| Formula | Space group | System | Method | Remark | Result | experimental value |
|---|---|---|---|---|---|---|
| zirconium tantalum silicide ZrTaSi | P4/nmm | (100) surface plane, 3.8 Å slab | r2SCAN | - | WF 3.74 eV | - |
| gold indium antimonide Au4In3Sb | Pmm2 | - | N12 | doubtful: it includes the strain energy of another functional's geometry | enthalpy of formation -0.12 eV per atom | - |
| InGaAl2B2Sb6 | C2 | - | PET-OMAD-S (machine-learned potential) | - | compression modulus 60 GPa | - |
| Mn2CoPtNi8 | P2/m | Al substituting for Ni (site 2 of 5), 6.25% Al | HISS | doubtful: the cell isn't fully relaxed | electronic density of states near the Fermi level (within about 0.4 eV) 0.230 states/eV per atom; DOS spin polarization near E_F -12.36 %; net magnetic moment of the simulation cell (spin only) 35.44 μB; largest local spin magnetic moment μ_spin 4.287 μB | - |
| ZnHfN2 | I-42d | - | r2SCAN | - | atomic volume 13.4 A^3/atom | - |
| ZrTi2Ni9 | R-3m | (0001) surface, 6.2 Å film | PBEsol | - | WF 4.99 eV | - |
| Ti4SnC2P | P-6m2 | Sc substituting for Ti (site 2 of 2), 1 in 16 | PET-OMAD-S (machine-learned potential) | - | substitution energy 0.30 eV | - |
| Mg2Ga intermetallic | P-62m | (10-10) surface plane, 20.1 Å slab | LDA | doubtful: it includes the strain energy of another functional's geometry | surface energy σ 0.87 J/m^2 | - |
| W4S3Te5 | Cm | - | r²SCAN+rVV10 | - | electron effective mass m* 0.46 m0 | - |
| PtCuAl6 intermetallic | P4/mmm | neutral missing Cu atom (V_Cu), simulation box of 32 atoms | PBEsol | - | electronic density of states near the Fermi level (within about 0.4 eV) 0.376 states/eV per atom | - |
| tungsten boride WB4 | Immm | - | MACE-MPA-0 (machine-learned potential) | - | compression modulus 263 GPa | WB4 (hexagonal hP10, P63/mmc): bulk modulus = 262.5 GPa (single crystal, 295 K, single-crystal X-ray diffraction under pressure to 54 GPa) |
| nickel arsenide Ni2As | Fm-3m | (111) surface plane, 12.5 Å slab | LDA | doubtful: it includes the strain energy of another functional's geometry | surface energy σ 1.03 J/m^2 | - |
| Hf3RhCo2 | P4/mmm | (110) surface, 8.9 Å film | N12 | - | electronic density of states near the Fermi level (within about 0.2 eV) 0.697 states/eV per atom; DOS spin polarization near E_F 4.25 %; largest local spin magnetic moment μ_spin 0.617 μB | - |
| RuFe2Al3 intermetallic | P4/mmm | (110) surface plane, 4.1 Å slab | r2SCAN | - | magnetization M 0.86 Bohr magnetons per atom | - |
| Y2Fe3Al intermetallic | P6_3/mmc | (10-10) surface plane, 4.5 Å slab | HSE06 | - | magnetization M 1.16 Bohr magnetons per atom | - |
| VZnGa2 intermetallic | I-4m2 | (100) surface plane, 3.6 Å slab | PBEsol | doubtful: the cells may be in different spin or electronic states, so their differences needn't come from the stated change | surface energy σ 1.87 J/m^2 | - |